According to PET-OMat-S+D3(BJ) (machine-learned potential), Bi4Te4I3Cl (space group No. 8) has a ΔHf of -0.54 eV atom⁻¹.
At the DFT (r2SCAN) level, SnHfGe2O8 (space group No. 65) shows a conduction-band effective mass of 0.30 m_0.
At the DFT (r2SCAN) level, Cu2TiS3 (space group C2/m) shows a ΔHf of -0.93 eV atom⁻¹.
According to r2SCAN+rVV10, NbCr2 (space group I41/amd) has a calculated Eg of 0.00 eV.
At the MACE-MPA-0 (machine-learned potential) level, ZnGaLa (space group No. 12) shows a bulk modulus K of 54 GPa.
At the TASK level, GaAlAsBi (space group No. 26) (remark: doubtful: the gap is so narrow that the bands may be inverted) shows a reciprocal of the direction-averaged inverse hole effective mass of 0.076 m_0.
Experiment gives AlAsO4 (P3121) a formation enthalpy of -1431.1 kJ/mol (298.15 K). According to DFT (r2SCAN), AlAsO4 (space group No. 65) has a ΔHf of -2.23 eV atom⁻¹.
According to DFT (r2SCAN), chalcopyrite ZnSiP2 (space group I-42d) (-1% uniaxial strain along [110]) has a strain averaged over the two transverse directions of 0.227 %.
According to PET-OMat-S (machine-learned potential), NiPdCaP2 (space group No. 119) has a Hill-averaged shear modulus GH of 49.39 GPa, a Hill-averaged Young's modulus of 129.3 GPa, an elastic constant C11 of 178.9 GPa, an elastic constant C12 of 61.01 GPa, an elastic constant C13 of 84.85 GPa and an elastic constant C33 of 200.7 GPa.
At the DFT (r2SCAN) level, Zn2MgSr (space group No. 160) shows a ρ0λ along c of 23.09 10⁻¹⁶ Ω m².
At the hybrid DFT (HSE06) level, WTa2SiC4 (space group No. 156) shows a density of states within about 0.2 eV of the Fermi energy of 0.350 states/eV per atom.
At the DFT-PBEsol level, NaCsS (space group No. 194) shows a conduction-band effective mass of 0.29 m_0.
According to DFT-PBEsol, ZnAg2SiSSe3 (space group No. 8) (ε_biax = -2.4% in the (100) plane) has a volume per atom of 22.0 Å³ per atom.
According to hybrid DFT (HSE06), IrKS2 (space group No. 160) ([0001] axis strained uniaxially by -1.5%) has a volume per atom of 19.9 Å³ per atom.
According to MACE-MPA-0 (machine-learned potential), Fe2CoPt2Ni (space group P4mm) (remark: without LO-TO splitting) has an ω_max(Γ) of 246 1/cm.
According to DFT-PBEsol, CsRb5OTe2 (space group Cm) has a conduction-band effective mass of 0.26 m_0.
At the HISS+SOC level, AuRb2H5 (space group No. 107) (remark: without LO-TO splitting) shows an ω_max(Γ) of 2157 1/cm.
At the DFT (r2SCAN) level, CuLa2LiO2S2 (space group No. 115) (ε_biax = -1.6% in the (100) plane) shows a static εr of 17.4.
According to hybrid DFT (HSE06), ZnRh2Ti (space group No. 225) has a volume per atom of 13.7 Å³ per atom.
At the SevenNet-l3i5 (machine-learned potential) level, RhIrZrMg (space group No. 216) shows a ΔHf of -0.80 eV atom⁻¹.
At the r2SCAN+rVV10 level, WMoTi4C4 (space group No. 6) (ε_biax = +1.5% in the (001) plane) shows a calculated Eg of 0.00 eV.
At the WC level, Ti2Sr2Ba2Se5S3 (space group No. 1) shows a calculated Eg of 1.95 eV.
In experiments on unstrained WS2 (R3m), the volume is 17.74 Å³/atom (diffraction). At the rVV10 level, 3R-WS2 ([1-100] axis strained uniaxially by -1.6%) shows a volume per atom of 18.4 Å³ per atom.
According to DFT-PBEsol, anti-CdCl2-type Y2C has an elastic constant C13 of 21.76 GPa, an elastic constant C33 of 102.4 GPa, an elastic constant C44 of 11.65 GPa, a polycrystalline Poisson's ratio ν (Hill average) of 0.309, a longitudinal sound velocity vl (polycrystalline) of 4.581 km/s and an aggregate shear-wave velocity VS of 2.408 km/s.
At the PET-OMat-S (machine-learned potential) level, GaCu2Ag4 (space group No. 139) shows a ΔHf of 0.11 eV atom⁻¹.
According to PET-OMAD-S+D3(BJ) (machine-learned potential), SrBaKRbBr6 (space group No. 146) has a ΔHf of -2.22 eV atom⁻¹.
According to DFT (r2SCAN), SrLaAg2Si2 (space group P-3m1) (on the lattice of SrLaAg2Ge2) has a density of states within about 0.2 eV of the Fermi energy of 0.585 states/eV per atom.
At the r2SCAN+D3(BJ) level, ZnAgCuGeS4 (space group No. 82) shows a volume per atom of 19.6 Å³ per atom.
According to hybrid DFT (HSE06), InPdZr (space group No. 194) has a calculated Eg of 0.00 eV.
At the mBEEF level, Cd2Pb2S3Se (space group No. 166) (remark: doubtful: it includes the strain energy of another functional's geometry) shows a ΔHf of -0.53 eV atom⁻¹.
According to DFT (LDA), PbHgS2 (space group Pmc21) (on the lattice of CdHgS2) has a calculated minimum direct band gap of 0.753 eV.
According to DFT (r2SCAN), KNO3 (space group R3m) (remark: doubtful) has a reciprocal of the direction-averaged inverse hole effective mass of 3.476 m_0.